DFT results

Within DFT-PBEsol, Al<sub>3</sub>InPAs<sub>2</sub>Sb (Amm2) is found to have an atomic volume of 19.8 Å3/atom.
Within PBE+D3(BJ), Sb<sub>4</sub>Se<sub>3</sub>Te<sub>3</sub> (C2/m) is found to have an atomic volume of 28.8 Å3/atom.
Within DFT-PBEsol, intermetallic YNb<sub>6</sub>Sn<sub>6</sub> (P6/mmm) is found to have an atomic volume of 21.0 Å3/atom. Experiment gives YNb6Sn6 (P6/mmm) a volume of 20.92 Å³/atom (293 K, diffraction).
Within CHGNet 0.3.0 (machine-learned potential), Mn2SeSO8 (Amm2) is found to have an atomic volume of 13.3 Å3/atom.
Within PET-MAD-S 1.6 (machine-learned potential), Be<sub>4</sub>TeSe<sub>3</sub> (P-43m) is found to have an atomic volume of 18.5 Å3/atom.
Sn<sub>3</sub>SiO<sub>8</sub> (R-3) was studied in DFT-PBEsol, where its atomic volume equals 10.3 Å3/atom.
SnGeSiN<sub>4</sub> (P2<sub>1</sub>/m) was studied in DFT-PBE, where its atomic volume equals 13.3 Å3/atom.
Within PET-OMAD-S (machine-learned potential), Tl2ZnI3Cl (P21) is found to have an atomic volume of 36.2 Å3/atom.
Within PBE+D3, Li<sub>3</sub>AlGa<sub>2</sub>O<sub>6</sub> (lithium aluminum gallium oxide) (C2/m) is found to have an atomic volume of 8.3 Å3/atom.
Within DFT (r2SCAN), Li<sub>9</sub>Bi<sub>2</sub>Sb (lithium bismuth antimonide) (Immm) is found to have an atomic volume of 18.4 Å3/atom.
Te<sub>3</sub>Se (Im-3m) was studied in PBE+D3, where its atomic volume equals 29.9 Å3/atom.
Within RPBE, TaNbN<sub>2</sub> (tantalum niobium nitride) (P-6) is found to have an atomic volume of 11.8 Å3/atom.
Within DFT-PBE, CaZn<sub>2</sub>Sb<sub>2</sub> (calcium zinc antimonide) (P-3m1) is found to have an atomic volume of 26.2 Å3/atom. As measured, it has a volume of 25.50 Å³/atom (diffraction).
Cd4Te3Se (P-43m) was studied in DFT-PBE, where its atomic volume equals 34.5 Å3/atom.
Within DFT-PBEsol, CsCl-type lithium fluoride is found to have an atomic volume of 8.0 Å3/atom. Experiment gives LiF (Fm-3m) a volume of 8.17 Å³/atom (diffraction).
dibarium titanate (I4/mmm) was studied in DFT-PBEsol, where its atomic volume equals 15.1 Å3/atom. In experiments on Ba2TiO4 (P21/c), the volume is 17.61 Å³/atom (diffraction).
Within MEAM (force field), L10 CoPt (P4/mmm) is found to have an atomic volume of 13.5 Å3/atom. As measured, it has a volume of 13.34 Å³/atom (diffraction).
Within rVV10, HfZrS<sub>3</sub>Te (Cm) is found to have an atomic volume of 25.5 Å3/atom.
HfGeSi4N8 (R3m) was studied in PET-OMAD-S (machine-learned potential), where its atomic volume equals 9.4 Å3/atom.
Within DFT-PBEsol, NaTlGeF6 (F-43m) is found to have an atomic volume of 15.8 Å3/atom.
Within DFT-PBEsol, Ga<sub>3</sub>Al<sub>2</sub>As<sub>3</sub>Sb<sub>2</sub> (R3m) is found to have an atomic volume of 25.2 Å3/atom.
Within PET-OMat-S+D3(BJ) (machine-learned potential), Cd<sub>4</sub>ZnHgSSe<sub>5</sub> (P1) is found to have an atomic volume of 27.2 Å3/atom.
Within DFT-PBE, Nb<sub>3</sub>Te<sub>4</sub> (niobium telluride) (P6<sub>3</sub>/m) is found to have an atomic volume of 26.5 Å3/atom. Experiment gives it a volume of 25.69 Å³/atom (diffraction).
Within PET-MAD-S 1.6+D3(BJ) (machine-learned potential), vacancy-ordered double perovskite cesium hexaiodostannate(IV) is found to have an atomic volume of 43.0 Å3/atom. Measurements on it find a volume of 43.67 Å³/atom (293 K, diffraction).